Calculated properties

TlBrF4 (I4/mcm); r²SCAN+rVV10; net magnetization 0.00 μB per atom
BaPtSb (P-6m2); DFT-r2SCAN; net magnetization 0.00 μB per atom
K2S3 (Cmc21); r²SCAN+rVV10 (remark: without LO-TO splitting); highest-frequency Γ mode without LO–TO splitting 462 cm-1
K3AsO4 (Pnma); DFT-r2SCAN; volume 18.1 A^3/atom [observed: K3AsO4 (Cccm): volume 15.93 Å³/atom (diffraction)]
Lu(H2PO2)3 (C2/m); DFT-r2SCAN; D_calc 2.99 g/cm³; ΔE vs. competing phases 52 meV atom⁻¹; crystal binding energy relative to isolated atoms 4.43 eV atom⁻¹
KCu2S2 (P-3m1); r²SCAN+rVV10; minimum ħω_p over polarizations 1.18 eV; solar absorptivity of a planar surface 63 %; localized surface plasmon resonance quality factor −ε_1/ε_2 at 633 nm 0.00; reflectivity at 633 nm 8 %
Li3Ge4Br11 (C2/m); r²SCAN+D4; net magnetization 0.00 μB per atom
rubidium tetrafluoroborate (I41/amd); r²SCAN, of the electrons alone, at long wavelengths; birefringence δ 0.021; index of refraction 1.330 [observed: RbBF4 (Pnma): refractive index 1.333 (at 589 nm)]
Rb2PoO3 (P21/c), temperature: 300, mass of: Rb, mass: 23.0; Boltzmann equation in r²SCAN, with Rb's mass set to 23; relative coherence contribution to the lattice thermal conductivity at 300 K (BTE, r2SCAN, one element's mass changed) 24 %; relative weight of four-phonon processes in the scattering of heat-conducting phonons at 300 K after changing the mass of one atomic species (r2SCAN Boltzmann transport) 12 %; phonon MFP at 50% κ_L accumulation at 300 K from the r2SCAN BTE with the atomic mass of one element modified 19.1 nm; a-axis lattice thermal conductivity κ_lat at 300 K with mass substitution on one element (r2SCAN, phonon BTE) 0.96 W/(m·K); b-axis lattice thermal conductivity at 300 K (BTE, r2SCAN) with the atomic mass of one element changed 1.20 W/(m·K); c-axis lattice thermal conductivity at 300 K from the Boltzmann transport equation in r2SCAN with the atomic mass of one element altered 1.18 W/(m·K)
Cs3AgGe4 (Pmmn); DFT-r2SCAN; D_calc 4.46 g/cm³; ΔE vs. competing phases -34 meV atom⁻¹; crystal binding energy relative to isolated atoms 2.83 eV atom⁻¹
NiAsP (Cc); DFT-r2SCAN; high-frequency dielectric constant 21.95; lowest Γ-point optical vibrational wavenumber 101 cm-1; ω_max(Γ) with LO–TO splitting 428 cm-1
Cs2MnVI6 (Fm-3m); r²SCAN+U; computed smallest direct band-gap energy E_g,dir 1.82 eV